DFT results

ZnAs (zinc monoarsenide) (space group Pbca), -1.6% uniaxial strain along [010]
functional: HSE06 hybrid DFT
calculated bandgap: 0.93 eV
lab value: unstrained ZnAs (Pbca): band gap 0.9 eV (diffuse reflectance)

ordered BaGa0.5Al0.5 (space group R3m), +3% biaxial strain in the (0001) plane
functional: r2SCAN meta-GGA
volume per atom: 42.9 Å³/atom

InGaSb2 (space group P2/m), on the lattice of InAuSb2
functional: PBEsol+D3
remark: doubtful
average electron speed at the Fermi level: 8.574 10⁵ m/s

AgCuIn2Bi2 (space group F222)
functional: MS0
formation energy from the elements: 0.07 eV atom⁻¹

SrCaPt2Cd (space group Imm2)
functional: HISS+SOC
volume per atom: 23.7 Å³/atom

SrMgZnSi2 (space group I-4m2)
functional: DFT (PBEsol)
B_0: 62 GPa

RuAl (ruthenium monoaluminide) (space group R-3m)
functional: BEEF-vdW
DOS near E_F (about ±0.4 eV): 0.821 states/eV per atom

Mg3Zr2 (space group R-3m), +2% biaxial strain in the (0001) plane
functional: PET-MAD-S 1.6 (machine-learned potential)
volume per atom: 24.1 Å³/atom